Calculated properties

- ordered Sn0.5Si0.25Ge0.25O2 (Pmmm), +0.5% [100] uniaxial strain: rigid-ion Morse (force field) E(ε) − E(0) 0.295 meV atom⁻¹, σ (uniaxial, tension positive) 1.815 GPa
- 2H-WS2 (P6_3/mmc): rev-vdW-DF2 Hill-averaged shear modulus GH 43.59 GPa, VRH Young's modulus 105.2 GPa, energy relative to the R3m phase -0.87 meV atom⁻¹, ν_VRH 0.206 [observed: WS2 (P63/mmc): Young's modulus 302.4 GPa (monolayer)]
- Mg5ZnO6 (Cmmm): MACE-MPA-0 (machine-learned potential) enthalpy of formation -2.6 eV per atom
- Ge2BiGaTe5 (P3m1), at a pressure of 3 GPa: LDA N(EF) 0.222 states/eV per atom
- SrCuOSe (Cmcm): r2SCAN+rVV10 average volume per atom 20 Å³ per atom
- Ga7Te10 (R32), (0001) biaxial strain, ε = +2%: PET-MAD-S 1.6 (machine-learned potential) average volume per atom 33 Å³ per atom [observed: unstrained Ga7Te10 (R32): volume 31.10 Å³/atom (diffraction)]
- ordered CuAl0.5Ga0.5O2 (Imm2), (001) biaxial strain, ε = -0.5%: r²SCAN (remark: doubtful) directionally averaged hole effective mass (harmonic mean) 2.160 m_0
- tetragonal Mo5Si3 (I4/mcm), (001) in-plane biaxial strain of +1%, no out-of-plane cell relaxation: AM05 density of states within about 0.4 eV of the Fermi energy 0.632 states/eV per atom, E(ε) − E(0) 5.533 meV atom⁻¹, average in-plane stress (tensile positive) 6.114 GPa
- In2NSb (P3m1): r2SCAN+D3(BJ) (remark: doubtful) ⟨vF⟩ 4.796 10⁵ m/s
- GeSi2O6 (C222): PBE0@PBE computed minimum direct band gap 7.393 eV
- HfVO4 (Cmmm), (001) biaxial strain, ε = +1.5%: AM05 density of states within about 0.2 eV of the Fermi energy 0.636 states/eV per atom, spin polarization near the Fermi level 100 %, max. atomic spin moment ms 0.996 μ_B
- HfCr3N4 (Cmmm): PBE (remark: doubtful: it includes the strain energy of another functional's geometry) enthalpy of formation -0.9 eV per atom